Formula, Symmetry, System, experiment, Functional, Result
rhombohedral SbIn3O6, R3, -, -, SevenNet-0 (machine-learned potential), bulk elastic modulus 119 GPa
tetragonal yttrium tantalate, P-4m2, -, YTaO4 (P2/c): volume 12.22 Å³/atom (diffraction), vdW-DF, V/N 12.1 Å3/atom
tetragonal IrAgCuAl9, P4mm, +2.25% isotropic strain within the (001) plane, -, MACE-MPA-0 (machine-learned potential), V/N 15.5 Å3/atom
monoclinic Ag2Sb8O21, C2/m, -, -, DFT (PBEsol), DOS within ~0.4 eV of EF 0.159 states/eV per atom
Ta2NbWC4, P-6m2, -, -, SCAN, calculated energy gap 0.00 eV
triclinic ordered MgSn0.25Ge0.25Si0.5O3, P1, +2% isotropic strain within the (100) plane, -, DFT (PBEsol), a 5.429 Å; b-axis length 6.993 Å; unit-cell parameter c 7.090 Å; crystallographic density Dx 3.651 g/cm^3; average distance from each atom to its closest neighbor 1.781 Å; minimum first-shell coordination distance d_min of Si 1.630 Å
orthorhombic MoTi2Al6, C222, -, -, PBEsol+SOC, DOS within ~0.2 eV of EF 0.934 states/eV per atom
trigonal Co7Ir3, P3m1, -, -, PET-OMat-S (machine-learned potential), G_Hill 111.4 GPa; E_Hill 281.0 GPa; C11 376.5 GPa; C12 125.1 GPa; C13 104.5 GPa; C33 349.4 GPa